| Compound | Space group | System | Functional | Remark | Result | expt. |
|---|---|---|---|---|---|---|
| Cu2P | P4/nmm | (100) surface, 10.9 Å film | DFT (PBEsol) | - | vacuum work function 5.01 eV | - |
| AlB2-type zirconium diboride | - | Cu substituting for Zr (CuZr), 12.5% Cu-doped | DFT (PBEsol) | - | near-Fermi-level density of states (DOS, window half-width ≈ 0.4 eV) 0.169 states/eV per atom | - |
| Y$_{2}$Pd$_{2}$Au | P4/mbm | (100) face, slab thickness = 7.4 Å | PET-OMAD-S (machine-learned potential) | - | E$_{surf}$ 1.28 J/m² | - |
| Mo$_{5}$Ag | C2/m | (110) face, slab thickness = 7.7 Å | DFT-LDA | - | vacuum work function 4.27 eV | - |
| alpha-silicon nitride | P31c | Cd substituting for Si (CdSi) (site 2 of 2), 1/12 substitution | r2SCAN meta-GGA | doubtful: the moment doesn't fit the electron count, so bands are partly filled on this k-mesh | total spin moment per cell 1.545 Bohr magnetons; maximum spin magnetic moment on a single atom 0.394 Bohr magnetons | - |
| Nb$_{2}$WS$_{4}$Se$_{2}$ | - | two-dimensional (2D) nanosheet | HSEsol | doubtful | vacuum work function 6.29 eV | - |
| Pd$_{8}$Cd$_{3}$Ga | P1 | - | r2SCAN+D3(BJ) | - | atomic volume 15.6 Å^3/atom | - |
| TiSi$_{3}$O$_{8}$ | Pmmm | neutral vacancy on the Si sublattice (VSi) (site 1 of 3), supercell size: 36 atoms, reference: pure elements | MACE-MPA-0 (machine-learned potential) | - | defect formation enthalpy ΔH$_{f}$ 13.20 eV | - |
| Cd$_{6}$S$_{5}$Se | C222 | - | HSE06 hybrid DFT | - | bulk modulus B 58 GPa | - |
| HfPd$_{9}$Zn$_{2}$ | P4/mmm | Mg substituting for Zn (MgZn), 1/4 substitution | BEEF-vdW | - | energy of substitution -0.64 eV | - |
| BaO$_{3}$ | Aea2 | (010) face, slab thickness = 14.3 Å | r2SCAN+D3(BJ) | - | ionization potential (IP) 4.68 eV | - |
| barium pyrovanadate | C2/m | K substituting for Ba ($\mathrm{K_{Ba}}$), 1/6 substitution | r2SCAN meta-GGA | - | calculated largest eigenvalue gap in the neighborhood of the Fermi level 3.599 eV; calculated HOMO-LUMO gap 0.000 eV | undoped Ba2V2O7 (P-1): band gap = 3.09 eV (powder, UV-visible absorption edge) |
| SrPdAg$_{4}$ | F$\bar{4}$3m | Y substituting for Sr (YSr), 1/4 substitution | r2SCAN meta-GGA | - | energy of substitution -0.73 eV | - |
| ordered HfS$_{1.6}$Se$_{0.4}$ | P3m1 | P substituting for S (PS) (site 6 of 8), 1/24 substitution | r2SCAN+D3(BJ) | - | lattice constant a 3.654 Å; cell parameter along the c axis 29.53 Å; mean distance between the dopant and its 3 nearest neighbours 2.534 Å; relative change in mean atomic volume -0.663 % | - |
| cesium strontium fluoride | R$\bar{3}$c | neutral vacancy on the F sublattice (VF), 30-site supercell | r2SCAN meta-GGA | - | mean outward displacement of first-shell atoms from the defect site -0.011 Å; largest atomic shift in the host crystal 0.223 Å | - |
| TiNbMoCo | Imm2 | (010) face, slab thickness = 6.4 Å | AM05 | doubtful: it includes the strain energy of another functional's geometry | E$_{surf}$ 2.63 J/m² | - |
| ordered Cd$_{0.2}$Hg$_{0.8}$S | Cm | (010) face, slab thickness = 8.3 Å | HSE06 hybrid DFT | - | calculated energy gap 1.68 eV | - |
| Mg$_{6}$Ir$_{2}$Ag | P$\bar{3}$m1 | Al substituting for Mg (AlMg) (next to 4 Ir and 10 Mg), 1/24 substitution | r2SCAN meta-GGA | - | near-Fermi-level density of states (DOS, window half-width ≈ 0.4 eV) 0.381 states/eV per atom | - |
| Ca2TeF2 | I4/mmm | - | r2SCAN meta-GGA | - | lattice constant a 3.957 Å; cell parameter along the c axis 12.45 Å | - |
| Pb4SnS4Se | C2 | Sb substituting for Sn, 1 in 5 | r2SCAN+rVV10 | doubtful: the cells may differ in a second way, such as a distortion that only some of them made, so their differences needn't come from the stated change | energy of substitution 1.05 eV | - |
| AuAl | Pnma | Zn substituting for Al (ZnAl), 6.25% Zn-doped | HSE06 hybrid DFT | - | near-Fermi-level density of states (DOS, window half-width ≈ 0.4 eV) 0.206 states/eV per atom | - |
| BaTiO3 | C2221 | Sc substituting for Ti (site 2 of 2), 1 in 6 | r2SCAN-L | doubtful: it includes the strain energy of another functional's geometry | energy of substitution 1.65 eV | - |
| ScMoC$_{2}$ | P6$_{3}$/mmc | - | HSE06 hybrid DFT | - | near-Fermi-level density of states (DOS, window half-width ≈ 0.2 eV) 0.569 states/eV per atom | - |
| Ti$_{3}$Ir$_{2}$CuGaAl$_{2}$ | Amm2 | (010) face, slab thickness = 12.4 Å | HSE12s | doubtful: it includes the strain energy of another functional's geometry | E$_{surf}$ 2.59 J/m² | - |
| Mg$_{4}$PtCu | I422 | - | optB86b-vdW | doubtful: it includes the strain energy of another functional's geometry | E$_{form}$ -0.41 eV per atom | - |
| CuAgTlAlS4 | I-4 | - | r2SCAN meta-GGA | - | electron band mass 0.12 m_0 | - |
| B2 VRu | - | Au substituting for vanadium ($\mathrm{Au_{V}}$), 1/16 substitution | r2SCAN meta-GGA | - | lattice constant a 2.999 Å; mean distance between the dopant and its 8 nearest neighbours 2.740 Å; relative change in mean atomic volume 1.259 % | - |
| MnPd$_{10}$ | C2/m | (001) face, slab thickness = 11.8 Å | DFT (PBEsol) | - | vacuum work function 4.88 eV | - |
| manganese disulfide | R$\bar{3}$m | two-dimensional (2D) nanosheet, 1L nanosheet | rVV10 | - | average nearest-neighbor distance ⟨d$_{NN}$⟩ 2.352 Å; thickness t measured between outermost atomic centres 2.675 Å; lattice constant a 3.352 Å | - |
| ordered Mg$_{0.25}$Zn$_{0.75}$Rh | R$\bar{3}$m | (11$\bar{2}$0) face, slab thickness = 6.4 Å | HSE06 hybrid DFT | - | calculated energy gap 0.00 eV | - |
| monoclinic zirconia | - | - | optPBE-vdW | - | calculated min. direct gap 3.820 eV | smallest direct gap = 5.3 eV (monoclinic, electron energy loss spectroscopy) |
| NpIr$_{2}$Si$_{2}$ | P4/nmm | (100) face, slab thickness = 4.1 Å | DFT (PBEsol) | not the ground state | vacuum work function 3.67 eV | - |